Computed values

Compound & Symmetry & Case & Functional & Calculated energy band gap [eV] & experiment \\
\hline
1T-PtSe2 & P-3m1, trigonal & two-dimensional structure, 2L & DFT (LDA) & 0.18 & PtSe2 (P-3m1): band gap 0.2 eV (film, 4 layers, 77 K, scanning tunnelling spectroscopy) \\
ordered Sb2S1.5Te1.5 & Cm, monoclinic & two-dimensional structure, 2L & HSE06@PBE & 0.56 & - \\